Crystal  Symmetry  Method  Result  experiment
monoclinic hafnium cobalt nickel silicide (Hf2CoNi3Si4)  Cm  r²SCAN  DOS at the Fermi level 0.681 states/eV per atom  -
beta-dimagnesium silicide  -  HSE06@PBE  calculated bandgap energy 0.6 eV  band gap = 0.77 eV (extrapolated to 0 K)